DFT results

tetragonal YTi2Ir2 (#139) by r²SCAN+rVV10 -> V/N 19.0 A^3/atom
monoclinic C3H6MoN2O6 (#11), at 3 GPa by DD-RSH-CAM -> computed Eg 5.56 eV
TaNbMn2Ni4 (P4/mmm), +1% uniaxial strain along [001] by MACE-MPA-0 (machine-learned potential) -> V/N 12.9 A^3/atom
Cu2CdGeTe4 (I-42m), +2.4% biaxial strain in the (001) plane by DFT-HSE06 -> V/N 29.4 A^3/atom
triclinic C20H16Br4InS8Se8 (#2), at 2 GPa by r²SCAN+D4 -> V/N 14.4 A^3/atom
monoclinic CuAl2S3I (#8) by DFT (LDA) -> enthalpy of formation -0.97 eV atom⁻¹
monoclinic Fe3Co2Ni (#12), at 9 GPa by DFT-PBEsol -> cell parameter a 12.12 Å, b lattice parameter 2.428 Å, lattice parameter c 4.215 Å, D_calc 9.278 g/cm³, average nearest-neighbour interatomic distance 2.413 Å, avg. NN distance at the Co site (12 neighbors) 2.438 Å
orthorhombic Co2C (#58), uniaxial strain ε = +1.6% along [001] by SCAN -> density of electronic states g(E) within roughly 0.2 eV on either side of the Fermi level 0.893 states/eV per atom
tetragonal V4Zr (#87) by SG4 -> V/N 14.9 A^3/atom
tetragonal Ag4Cu3 (#139) by DFT-HSE06 -> computed Eg 0.00 eV
Mg6Se5S (P-62m) by MACE-MPA-0 (machine-learned potential) -> enthalpy of formation -1.26 eV atom⁻¹
Be2Si2P3As (P1), P1 order with 58% unlike pairs by DFT-r2SCAN -> electron band mass 0.30 mₑ
rhombohedral Ca3NiMnO6 (#167), biaxial ε∥ = -1.2%, (11-20) plane by PBEsol+U (remark: not the ground state) -> largest local magnetic moment (spin contribution) 3.020 μ_B [lab value: unstrained Ca3NiMnO6 (R-3c): ordered moment 2.2 μB (for Mn, neutron powder diffraction)]
monoclinic Al2SeSCl2 (#6), uniaxial strain ∥ [010]: +2.4%, transverse dimensions constant by GW (G₀W₀@HSE06) -> onset energy of strong light absorption (abs. coeff. 10/μm) 6.598 eV, optical reflectance for 589 nm light 9.389 %, n(589 nm) 1.884, 589 nm extinction coefficient 0.000, n(193 nm) 2.481, 193 nm extinction coefficient 0.074
ZrS2, atomically thin sheet by rSCAN -> ionization potential (IP) 6.86 eV
tetragonal Cs3TcO4 (#121) by DFT-HSE06 -> D_calc 4.696 g/cm³, average nearest-neighbour interatomic distance 2.244 Å, cell parameter a 6.681 Å, lattice parameter c 8.883 Å, avg. NN distance at the Tc site (4 neighbors) 1.796 Å
LuBiO4 (P21/c), +1% uniaxial strain along [001], other dimensions held by DFT-HSE06 -> average nearest-neighbour interatomic distance 2.086 Å, minimum first-shell distance around Bi 2.036 Å, maximum first-shell Bi–neighbour separation r_max 2.141 Å
delta-Pd2Al3 by DFT-r2SCAN -> density of electronic states g(E) within roughly 0.2 eV on either side of the Fermi level 0.212 states/eV per atom
cubic Ba2LaSbO6 (#225) by DFT-HSE06 -> electron band mass 0.42 mₑ
monoclinic Hf4Se2TeS5 (#8) by rVV10 -> enthalpy of formation -1.46 eV atom⁻¹
Zr2Ga3 (Cmcm) by DFT-r2SCAN -> density of electronic states g(E) within roughly 0.2 eV on either side of the Fermi level 0.422 states/eV per atom, GH 73.88 GPa, Young's modulus (Voigt–Reuss–Hill average) 183.4 GPa, Hill-averaged Poisson ratio 0.241, longitudinal wave velocity of the polycrystalline aggregate 5.532 km/s, polycrystalline transverse sound velocity 3.229 km/s
monoclinic Si2GeO6 (#5) by DFT-PBEsol -> cell parameter a 8.666 Å, b lattice parameter 4.931 Å, lattice parameter c 5.511 Å, D_calc 3.170 g/cm³, average nearest-neighbour interatomic distance 1.639 Å, conventional-cell β 90.65 °
monoclinic RuGaC (#11) by DFT-r2SCAN -> avg. NN distance at the Ga site (2 neighbors) 2.338 Å
cubic PtN2 (#205), biaxial ε∥ = +0.8%, (001) plane by HISS -> computed Eg (direct) 3.351 eV
trigonal CsYMnCl6 (#162) by DFT-PBEsol -> magnetic moment 0.56 μB/atom
alpha-Li3N, +2.4% biaxial (0001) strain at constant perpendicular cell length by DFT-PBEsol -> average nearest-neighbour interatomic distance 2.029 Å, minimum first-shell distance around N 1.925 Å, maximum first-shell N–neighbour separation r_max 2.134 Å
rhombohedral Al3B4N6As (#160) by PET-MAD-S 1.6 (machine-learned potential) -> V/N 8.9 A^3/atom
trigonal Ag7Sn2 (#164) by DFT-PBEsol -> V/N 18.1 A^3/atom
orthorhombic Ta3Pd (#65), at 8 GPa by EAM (force field) (remark: doubtful: it relaxed to a cell whose proportions differ from the given one's by over 8%) -> V/N 16.9 A^3/atom
orthorhombic Co5Ni (#65) by DFT-HSE06 -> magnetic moment 1.70 μB/atom
tetragonal FeRuPt4Ni4 (#99) by r²SCAN+rVV10 (remark: doubtful: it includes the strain energy of another functional's geometry) -> enthalpy of formation -0.07 eV atom⁻¹
orthorhombic SrHgSn2 (#63) by DFT-r2SCAN -> density of electronic states g(E) within roughly 0.2 eV on either side of the Fermi level 0.306 states/eV per atom